scheelite-type CrErO₄; MACE-MPA-0 (machine-learned potential); volume: 11.8 Å³/atom; vs expt.: CrErO4 (I41/amd): volume 12.89 Å³/atom (diffraction)